According to r2SCAN meta-GGA, YMg2O3 (Immm, no. 71) has a calculated band gap Eg of 0.0 eV. According to r2SCAN meta-GGA, Ba2Sc2(B2O5)(BO3)2 (C2/c, no. 15) has a calculated band gap Eg of 4.0 eV. According to HSE06 hybrid DFT, Li2MnSnSe4 (I-4, no. 82) has a calculated band gap Eg of 2.5 eV. In the lab, Li2MnSnSe4 (orthorhombic) shows a band gap of 2.03 eV. According to DFT (PBEsol), Zr5Sb3O (P63/mcm, no. 193) has a calculated band gap Eg of 0.0 eV. According to HSE06 hybrid DFT, Ag2S3 (Fdd2, no. 43) has a calculated band gap Eg of 2.0 eV. According to HSE06 hybrid DFT, Cu2InAlSe3S (P1, no. 1) has a calculated band gap Eg of 1.6 eV. At the HSE06 hybrid DFT level, Al2O3 (Pbcn) shows a calculated band gap Eg of 7.6 eV. Measurements on Al2O3 (phase not stated) find a band gap of 9.0 eV. At the HSE06 hybrid DFT level, Ga8GeO14 (Pmc21, no. 26) shows a calculated band gap Eg of 3.4 eV. At the G0W0 with spin-orbit coupling level, Zn2Ge3O8 (P4332, no. 212) shows a calculated band gap Eg of 5.2 eV. At the r2SCANh level, YSc3O6 (P21/m, no. 11) shows a calculated band gap Eg of 4.1 eV. At the HSE06 hybrid DFT level, Na2HgSiTe4 (I-4, no. 82) shows a calculated band gap Eg of 2.2 eV. According to DD-r2SCANH with spin-orbit coupling, BiCdO2Br (I4mm) has a calculated band gap Eg of 3.1 eV. As measured, BiCdO2Br (alloy, I4/mmm) has a band gap of 2.76 eV (nanostructure, diffuse reflectance). According to DD-r2SCANH with spin-orbit coupling, Bi2Si3O9 (P63/m, no. 176) has a calculated band gap Eg of 6.1 eV. At the HSE06 hybrid DFT level, TlBiSe2 (R-3m, no. 166) shows a calculated band gap Eg of 0.5 eV. At the HSE06 hybrid DFT level, Co2Si-type Sr2Ge shows a calculated band gap Eg of 0.8 eV. According to r2SCAN+rVV10, Rb3Tl7Bi4 (C2/m, no. 12) has a calculated band gap Eg of 0.0 eV.